[r2SCAN] ordered In0.5Al0.5N (No. 156), at 6 GPa: volume = 12.5 Å³/atom
[MACE-MPA-0 (machine-learned potential)] ZnCd2HgS3Se (No. 6): volume = 25.8 Å³/atom
[PBEsol] HfZrC (No. 31): volume = 16.4 Å³/atom
[PBEsol] MnRh (Pm-3m): volume = 13.3 Å³/atom; vs experiment: volume 14.20 Å³/atom (diffraction)
[r2SCAN] Mo2N (No. 166): volume = 12.0 Å³/atom; vs experiment: Mo2N (I41/amd): volume 11.76 Å³/atom (diffraction)
[HSE12] MgPb2Sn2Te5 (No. 44): volume = 32.0 Å³/atom
[SevenNet-l3i5 (machine-learned potential)] W2RuPt (No. 139): volume = 15.4 Å³/atom
[r2SCAN] YSc2In3Te6 (No. 12): volume = 31.9 Å³/atom
[PET-OMat-S (machine-learned potential)] TiIn (No. 123): volume = 19.2 Å³/atom
[PBEsol] MgNiCu (No. 74): volume = 13.3 Å³/atom
[SG4] In2GaAsSb2 (No. 156), (0001) biaxial strain, ε = +0.75%: volume = 30.6 Å³/atom
[PET-OMat-S (machine-learned potential)] Pb2Fe2OS2F2 (No. 139), (001) biaxial strain, ε = -2%: volume = 16.9 Å³/atom
[r2SCAN] Mg3AlGaS6 (No. 160): volume = 21.0 Å³/atom
[PET-MAD-S 1.6 (machine-learned potential)] LiH (R3m), -4.5% biaxial strain in the (0001) plane: volume = 7.3 Å³/atom; vs experiment: unstrained LiH (Fm-3m): volume 8.45 Å³/atom (diffraction)
[r2SCAN] V6PdSb (No. 200): volume = 14.3 Å³/atom
[HSEsol] Cd6HgSe3Te4 (No. 160): volume = 31.3 Å³/atom